zinc-blende ZnTe: calculated and measured properties

Thermal expansion at 300 K. Calculations give 8.342 10⁻⁶/K with PET-OMAD-S (machine-learned potential), 8.2 10⁻⁶/K with r²SCAN+rVV10, 7.618 10⁻⁶/K with DFT-LDA, 10.04 10⁻⁶/K with GGA-PBE and 8.098 10⁻⁶/K with GGA-PBEsol. Experiment gives 8.33 10⁻⁶/K (300 K, handbook value).

Electron mobility at 300 K. Calculations give 1419 cm²/(V s) with PBEsol on HSE06 bands + spin-orbit coupling. In the lab it is 340 cm²/(V s) (sphalerite, 298 K), 350 cm²/(V s) (zincblende, 298 K) and 330 cm²/(V s) (zincblende).

Cohesive energy. Calculations give 2.44 eV/atom with r²SCAN, 2.465 eV/atom with AFQMC on cohesion (with the RPA's size correction), 2.23 eV/atom with GGA-PBE, 2.63 eV/atom with r²SCAN+rVV10 and 2.461 eV/atom with AFQMC. Experiment gives 2.4 eV per atom, 109 kcal/mol, or 2.36 eV per atom and 2.31 eV per atom (Born-Haber cycle).

Debye temperature. Calculations give 224.9 K with GGA-PBEsol, 227 K with HSE, 228 K with SCAN, 210 K with BEEF-vdW, 210.1 K with vdW-DF-cx, 183.9 K with SevenNet-0 (machine-learned potential), 224.1 K with PW91, 205.8 K with Stillinger-Weber (force field), 228 K with PBE0, 218.2 K with GGA-PBE, 215.8 K with revPBE+D3(BJ), 228 K with MS2, 230.3 K with r²SCAN and 220.6 K with r²SCAN+D4. In the lab it is 223 K (zincblende, from elastic constants, low-temperature limit).

Shear modulus. Calculations give 25.2 GPa with r²SCAN, 24.18 GPa with GGA-PBEsol, 21.1 GPa with BLYP, 24.3 GPa with HSE, 24.85 GPa with PBEsol+D3(BJ), 21.7 GPa with optB88-vdW, 24.6 GPa with PBE0, 26.29 GPa with DFT-LDA, 24.7 GPa with LAK, 25 GPa with HSE06+D3, 22.45 GPa with GGA-PBE, 20.99 GPa with bond-order (force field), 21 GPa with BEEF-vdW and 17.43 GPa with PBE+D3. Experiment gives 23 GPa (polycrystal, 298 K).

Pressure slope of the gap. Calculations give 97.5 meV/GPa with r²SCAN+rVV10. Measurements give 83 meV/GPa.